Simulation summary

Task: estimate the SevenNet-0 (machine-learned potential) result for Cd$_{2}$Zn$_{2}$Se$_{3}$Te in Cm (-1.5% equibiaxial strain in (001)).
Answer: volume per atom 27.7 Å³/atom

Task: estimate the MACE-MPA-0 (machine-learned potential) result for S in Pm-3m.
Answer: volume per atom 17.3 Å³/atom
In experiments on S (Fddd), the volume is 25.32 Å³/atom (diffraction).